Gd2Li2Si3 (#63) | PBE+U | atomic volume 18.9 Å³/atom
Al2GaN3 (#8), under biaxial strain of -0.75% in the (010) plane | HSE06@PBE | calculated energy band gap 4.77 eV [experiment: Al2GaN3 (alloy, P63mc): band gap = 4.87 eV (film, optical transmittance and reflectance)]
C2GaV (#186) | PET-OMAD-S (machine-learned potential) (remark: without LO-TO splitting) | highest-frequency Γ mode without LO–TO splitting 862 cm^-1
NaNiO4Ta (#95) | PBE+U | a-axis length 6.237 angstrom | unit-cell edge length c 8.810 angstrom
In8PAs7 (R3) | PBE | atomic volume 26.7 Å³/atom
SiC (P3m1), +2% uniaxial strain along [0001] | PBE | reciprocal of the direction-averaged inverse hole effective mass 0.619 m_0 [experiment: unstrained SiC (phase not stated): hole mass = 1 m_e (mean value)]
CsSb (#216) | PBEsol | E_form 0.76 eV atom⁻¹
Li2O7SrTa2 (#139) | LDA (remark: doubtful: it includes the strain energy of another functional's geometry) | E_form -3.14 eV atom⁻¹
LuN2Y (#187), at a pressure of 5 GPa | MACE-MPA-0 (machine-learned potential) | atomic volume 16.0 Å³/atom
Zr2SSe3 (P-3m1), P-3m1 order with 25% unlike pairs | vdW-DF-cx (remark: doubtful: it includes the strain energy of another functional's geometry) | E − E(P3m1 ordering) 0.023 meV/atom
Tb3Al (Pm-3m), +1% uniaxial strain along [111] | rSCAN | density of electronic states g(E) within roughly 0.2 eV on either side of the Fermi level 0.795 states/eV per atom | average band velocity magnitude at E_F 2.217 10⁵ m/s | spin polarization P close to the Fermi level 6.90 % | largest local magnetic moment (spin contribution) 6.092 μB
AsGa3NP (#44) | HSE06 | calculated min. direct gap 0.518 eV
AlN2Sc (#156) | PBE | atomic volume 12.6 Å³/atom
GeMg2O6Ti (#146) | HSE06 | calculated energy band gap 4.82 eV
cubic Laves phase Co2Ti | PBEsol | atomic volume 11.7 Å³/atom [experiment: volume = 12.55 Å³/atom (diffraction)]
S7SeW4 (#156), at a pressure of 2 GPa | GFN1-xTB (tight binding) | atomic volume 16.7 Å³/atom
Ge3Si5 (#8), at a pressure of 6 GPa | HSE06@PBE | calculated energy band gap 0.78 eV
Co3Rh (#65) | revPBE | net spin moment 1.47 μB per atom
ReRu (#166) | optB86b-vdW | density of electronic states g(E) within roughly 0.2 eV on either side of the Fermi level 0.994 states/eV per atom | average band velocity magnitude at E_F 5.674 10⁵ m/s
CdCo3Mn4O12 (#204) | r²SCAN | largest local magnetic moment (spin contribution) 3.480 μB
K3TiF7 (P4/mbm) | PBEsol | elastic stiffness coefficient c33 65.03 GPa | elastic stiffness coefficient c44 23.02 GPa | Voigt-Reuss-Hill Poisson ratio ν_VRH 0.344
rock-salt FRb, under biaxial strain of -1% in the (110) plane | PET-MAD-S 1.6 (machine-learned potential) | atomic volume 22.0 Å³/atom [experiment: unstrained FRb (Fm-3m): volume = 22.43 Å³/atom (diffraction)]
GeSi (#160), under biaxial strain of -0.5% in the (11-20) plane | Tersoff (force field) | atomic volume 21.1 Å³/atom
AlAsB2P2 (#156), -1.2% [0001] uniaxial strain | PET-MAD-S 1.6 (machine-learned potential) | atomic volume 15.0 Å³/atom